Computed values

When cubic diamond (C) (applied [001]–[110] shear of +3.38%) is calculated with evGW0@r2SCAN, the calculated band gap is 5.66 eV. Experiment gives unstrained C (diamond, Fd-3m) a band gap of 5.45 eV (298 K). We ran r2SCAN+rVV10 on GeSi₁₁C₂ (No. 160) (uniaxial [0001] strain of -2.4%, laterally clamped) and found that its calculated band gap is 0.00 eV. We ran r2SCAN0 on Cd₂ZnSe₃ (cadmium zinc selenide) (No. 119) (at a pressure of 1.5 GPa) and found that its calculated band gap is 2.68 eV. Measurements on Cd2ZnSe3 (alloy, P63mc) at ambient pressure find a band gap of 1.99 eV (295 K, photoluminescence). When Ti2N2O (I4/mmm) is calculated with DFT-HSE06, the calculated band gap is 1.74 eV. When ZrTi₂Pt₃Si₃ (zirconium titanium platinum silicide) (No. 156) is calculated with DFT (LDA), the calculated band gap is 1.01 eV. When KSiO₂H (No. 63) is calculated with GW (G₀W₀@r2SCAN), the calculated band gap is 7.97 eV. We ran r2SCAN+D3(BJ)-ATM on N2S3O2 (C2/c) (at 4 GPa) and found that its calculated band gap is 1.30 eV. When Al₆BP₇ (No. 160) is calculated with DFT-HSE06, the calculated band gap is 1.82 eV. We ran DD-RSH-CAM on hexagonal ZnS (applied [0001]–[11̄00] shear of +1.5%) and found that its calculated band gap is 4.13 eV. Experiment gives unstrained ZnS (2H, P63mc) a band gap of 3.91 eV (2 K, gap at Gamma). We ran OFR2 on YNb₂B₆ (yttrium niobium boride) (No. 191) and found that its calculated band gap is 0.00 eV. We ran BEEF-vdW on Cu₂HgTiTe₄ (copper mercury titanium telluride) (No. 121) (remark: doubtful: the gap is so narrow that the bands may be crossed or inverted) and found that its calculated band gap is 0.03 eV. We ran HISS on YTaO₄ (yttrium tantalum oxide) (No. 30) (lattice fixed to that of ScTaO₄) and found that its calculated band gap is 6.02 eV. Experiment gives YTaO4 (P2/c) an optical gap of 5.1 eV (at an unstated temperature, from absorption and luminescence, on a powder). When AsNO (I212121) (on the lattice of PNO) is calculated with HSEsol, the calculated band gap is 4.24 eV. We ran DFT-HSE06 on intermetallic SrAu₂Ga (No. 12) (lattice fixed to that of SrCu₂Ga) and found that its calculated band gap is 0.00 eV. We ran r2SCAN0 on CsCl₃ (cesium chloride) (No. 166) and found that its calculated band gap is 4.98 eV. We ran r2SCAN+rVV10 on intermetallic MgYCu₄ (No. 216) and found that its calculated band gap is 0.00 eV. We ran r2SCAN+SOC on elpasolite LuNaCs₂F₆ and found that its calculated band gap is 6.39 eV. We ran DD-RSH-CAM on ScInN2 (C2/m) and found that its calculated band gap is 2.79 eV. We ran DFT-HSE06 on RbNbSe₃ (rubidium niobium selenide) (No. 36) (-1% (001) biaxial strain) and found that its calculated band gap is 0.47 eV. We ran SCAN+rVV10 on Ga₇N₂P₂As₃ (No. 160) (+1.5% (0001) biaxial strain) and found that its calculated band gap is 0.00 eV. When GaAgGeSe₄ (No. 82) (-1.2% axial strain in the [100] direction) is calculated with r2SCAN+D3(BJ)-ATM, the calculated band gap is 1.65 eV. When unstrained Ag0.5Ga0.5Ge0.5Se2 (alloy, I-42d) is measured, the band gap is 1.86 eV. When intermetallic Nb₂Co (No. 140) is calculated with DFT-PBEsol, the calculated band gap is 0.00 eV. When LiRuF6 (P312) (+1.2% biaxial strain in the (0001) plane) is calculated with DD-RSH-CAM, the calculated band gap is 7.75 eV. We ran DFT-HSE06 on PbZnHg₂S₄ (lead zinc mercury sulfide) (No. 121) and found that its calculated band gap is 1.40 eV. When Mg₃RbKGeP₄ (No. 3) (-2.4% axial strain in the [001] direction) is calculated with RS-DDH, the calculated band gap is 1.81 eV. We ran r2SCAN+SOC on SbNbO₄ (No. 36) (+0.8% (001) biaxial strain) and found that its calculated band gap is 2.48 eV. Measurements on unstrained SbNbO4 (Pna21) find a band gap of 3.12 eV (powder). We ran r2SCAN+rVV10 on FeB (iron boride) (No. 63) and found that its calculated band gap is 0.00 eV. Measurements on FeB (Pnma) find a band gap of 0 eV (a metal, no gap). We ran HSEsol on Be₄Na₄AsP₃ (No. 107) and found that its calculated band gap is 2.12 eV. We ran vdW-DF2 on La₂WN₄ (lanthanum tungsten nitride) (No. 70) and found that its calculated band gap is 1.46 eV. We ran DFT-r2SCAN on intermetallic NiAlSn (No. 216) and found that its calculated band gap is 0.00 eV. When Zr₆CuP₂ (zirconium copper phosphide) (No. 189) is calculated with WC, the calculated band gap is 0.00 eV. When ZnMgSeTe (No. 160) (-0.8% (0001) biaxial strain) is calculated with MGGAC, the calculated band gap is 2.94 eV.